Within optB86b-vdW, CsGaCl4 (Cc, #9) is found to have a mean atomic volume of 31 Å³/atom. Experimentally, CsGaCl4 (Pnma) has a volume of 31.91 Å³/atom (diffraction). LuAgOSe (Ibca, #73) was studied in r2SCAN+rVV10, where its mean atomic volume equals 17 Å³/atom. Within r2SCAN meta-GGA, Lu3In (Pm-3m) is found to have a mean atomic volume of 26 Å³/atom. VI3 (P6_3/mcm, #193) was studied in r2SCAN+U+rVV10, where its mean atomic volume equals 36 Å³/atom. CsAgCl2 (Cmce, #64) was studied in r2SCAN meta-GGA, where its mean atomic volume equals 34 Å³/atom. Experiment gives CsAgCl2 (Cmcm) a volume of 29.84 Å³/atom (diffraction). Within r2SCAN+U, CrTi2O5 (Pmma, #51) is found to have a mean atomic volume of 11 Å³/atom. In experiments on CrTi2O5 (C2/c), the volume is 10.37 Å³/atom (diffraction). Within DFT (PBE), Cu3TaSe2S2 (Cmm2, #35) is found to have a mean atomic volume of 22 Å³/atom. Within r2SCAN meta-GGA, Rb2KInF6 (R3, #146) is found to have a mean atomic volume of 20 Å³/atom. In experiments on Rb2KInF6 (Fm-3m), the volume is 18.78 Å³/atom (298 K, diffraction). B1 HoN was studied in DFT (PBE), where its mean atomic volume equals 14 Å³/atom. When HoN (Fm-3m) is measured, the volume is 14.44 Å³/atom (diffraction). LaYZn2Si2 (I-4m2, #119) (non-spin-polarized) was studied in r2SCAN meta-GGA, where its mean atomic volume equals 21 Å³/atom. Within r2SCAN+rVV10, PtIrSbTe2 (Pna2_1, #33) is found to have a mean atomic volume of 23 Å³/atom. Within DFT (PBE), Cs3AgS (Pm-3m, #221) is found to have a mean atomic volume of 61 Å³/atom.